First-principles data

With HSE06+D3, we obtain for monoclinic C<sub>4</sub>OS<sub>5</sub> (Pc, monoclinic) (at 2 GPa) a calculated minimum vertical band gap of 2.313 eV and a harmonic mean of the directional hole effective masses of 1.482 m0. As measured, MgZnO2 (alloy, P63mc) has a band gap of 4.5 eV (film). With GGA-PBEsol, we obtain for MgZnO2 (C2/m) a calculated minimum vertical band gap of 2.155 eV.